Simulation summary

When Rb2AgBiF6 in Fm-3m is calculated with hybrid DFT (HSE06), the computed minimum direct band gap is 4.89 eV.
When KHf2N3 in #63 is calculated with hybrid DFT (HSE06), the computed minimum direct band gap is 1.74 eV and the computed band gap with SOC is 1.71 eV.
When Bi3FeO7 in #20 is calculated with hybrid DFT (HSE06), the computed minimum direct band gap is 0.19 eV.
We ran hybrid DFT (HSE06) on InGe2SbTe5 in #156 and found that its computed minimum direct band gap is 0.86 eV.
We ran hybrid DFT (HSE06) on AgZnInTe3 in #20 and found that its computed minimum direct band gap is 1.21 eV.
When Bi2Mo3O12 in #14 is calculated with hybrid DFT (HSE06), the computed minimum direct band gap is 4.01 eV, the computed band gap with SOC is 3.74 eV, the D_calc is 6.03 g/cm³ and the decomposition energy ΔEd (compound minus competing phases) is 6 meV per atom. Experimentally, it has a band gap of 2.88 eV and a density of 5.95 g/cm³ (monoclinic, 298 K).
When Zn2GaO2N in #36 is calculated with hybrid DFT (HSE06), the computed minimum direct band gap is 2.39 eV.
We ran hybrid DFT (HSE06) on Ba3AlN3 in P63/m and found that its computed minimum direct band gap is 1.20 eV and its computed band gap with SOC is 1.11 eV.
We ran hybrid DFT (HSE06) on SrCo4O8 in #166 and found that its computed minimum direct band gap is 2.24 eV.
When TlThF5 in P21/c is calculated with hybrid DFT (HSE06), the computed minimum direct band gap is 5.91 eV and the computed band gap with SOC is 5.61 eV.
We ran hybrid DFT (HSE06) on HfTi2O6 in #60 and found that its computed minimum direct band gap is 4.87 eV.
We ran hybrid DFT (HSE06) on LiScW2O8 in C2/c and found that its computed minimum direct band gap is 4.94 eV and its computed band gap with SOC is 4.88 eV.
We ran hybrid DFT (HSE06) on GeW2O8 in #13 and found that its computed minimum direct band gap is 4.38 eV, its computed band gap with SOC is 4.23 eV, its D_calc is 7.67 g/cm³ and its decomposition energy ΔEd (compound minus competing phases) is 133 meV per atom.
When ordered CdTe0.25S0.75 in #121 is calculated with hybrid DFT (HSE06), the computed minimum direct band gap is 1.82 eV and the computed band gap with SOC is 1.69 eV.
When polar orthorhombic ZrO2 is calculated with hybrid DFT (HSE06), the computed minimum direct band gap is 5.70 eV, the D_calc is 6.04 g/cm³ and the decomposition energy ΔEd (compound minus competing phases) is 22 meV per atom. Measurements on ZrO2 (monoclinic, P21/c) find a smallest direct gap of 5.3 eV (electron energy loss spectroscopy). Measurements on ZrO2 (α, monoclinic, P21/c) find a density of 5.68 g/cm³ (293 K).
We ran hybrid DFT (HSE06) on Cu2MgSiSeS3 in #8 and found that its computed minimum direct band gap is 2.68 eV, its D_calc is 3.74 g/cm³ and its decomposition energy ΔEd (compound minus competing phases) is 7 meV per atom.
When Ga2Sn2S5 in #33 is calculated with hybrid DFT (HSE06), the computed minimum direct band gap is 2.40 eV and the computed band gap with SOC is 2.27 eV. In the lab, Ga2Sn2S5 (orthorhombic) shows a band gap of 2.02 eV.
When InNb3O9 in C2/c is calculated with hybrid DFT (HSE06), the computed minimum direct band gap is 5.34 eV.
When Cd5TeSe4 in R3m is calculated with hybrid DFT (HSE06), the computed minimum direct band gap is 0.81 eV and the computed band gap with SOC is 0.52 eV. When CdSe0.8Te0.2 (alloy, P63mc) is measured, the band gap is 1.56 eV (film, optical absorption).
We ran hybrid DFT (HSE06) on Ag2Ga2TeSe3 in C2 and found that its computed minimum direct band gap is 1.37 eV and its computed band gap with SOC is 1.27 eV.
We ran hybrid DFT (HSE06) on ordered Mg0.2Zn0.8S in #82 and found that its computed minimum direct band gap is 3.65 eV.
When Cd3PCl3 in P-3m1 is calculated with hybrid DFT (HSE06), the computed minimum direct band gap is 3.07 eV and the computed band gap with SOC is 2.92 eV. Experimentally, Cd3PCl3 (phase not stated) has an optical gap of 2.7 eV (UV-visible absorption).
When LaCuO3 in #167 is calculated with HSEsol, the computed minimum direct band gap is 2.34 eV, the D_calc is 7.50 g/cm³ and the decomposition energy ΔEd (compound minus competing phases) is 38 meV per atom.
When Bi2O3 in #56 is calculated with hybrid DFT (HSE06), the computed minimum direct band gap is 3.19 eV, the computed band gap with SOC is 3.11 eV, the D_calc is 8.06 g/cm³ and the decomposition energy ΔEd (compound minus competing phases) is -47 meV per atom. Measurements on Bi2O3 (bismite, P21/c) find a density of 9 g/cm³. Measurements on Bi2O3 (phase not stated) find a band gap of 2.8 eV (n-type). Measurements on Bi2O3 (β, tetragonal, P-421c) find a band gap of 2.58 eV.